| formula | space group | case | functional | remark | result | experiment |
|---|---|---|---|---|---|---|
| HfZr3O8 | P-4m2 | -0.8% biaxial strain in the (001) plane | DFT-PBE | - | lattice constant a 3.581 Å; lattice constant c 10.55 Å; density 7.123 g/cm³; mean distance to the nearest neighbour 2.066 Å; shortest distance from Zr to its first shell of neighbours 2.065 Å; longest distance from Zr to its first shell of neighbours 2.067 Å | - |
| BiSbSTe2 | - | two-dimensional structure, ε_biax = -0.5% in plane | revPBE | - | electron affinity 4.24 eV | - |
| LaYGa2O6 (lanthanum yttrium gallium oxide) | R32 | - | MACE-MPA-0 (machine-learned potential) | without LO-TO splitting | highest zone-center phonon 672 cm⁻¹ | - |
| GeSi2O6 | C2 | +1.5% uniaxial strain parallel to [001] | DFT-r2SCAN | doubtful | hole mass (harmonic mean over directions) 3.663 m_e | - |
| HgZnTe2 (mercury zinc telluride) | P-4m2 | -1.5% uniaxial strain parallel to [110] | Stillinger-Weber (force field) | - | energy relative to the unstrained cell 0.771 meV/atom; uniaxial stress, positive in tension -0.526 GPa | - |
| NaVS2 (sodium vanadium sulfide) | C2/m | biaxially strained by +3% in the (001) plane | MACE-MPA-0 (machine-learned potential) | - | volume 18.6 Å³ per atom | unstrained NaVS2 (R3m): volume 16.98 Å³/atom (diffraction) |
| Hf2Nb5N7 (hafnium niobium nitride) | C2/m | - | PET-OMAD-S (machine-learned potential) | - | bulk modulus 269 GPa | - |
| CdZnSe2 (cadmium zinc selenide) | P3m1 | biaxially strained by +0.5% in the (0001) plane | PET-MAD-S 1.6 (machine-learned potential) | - | volume 25.9 Å³ per atom | - |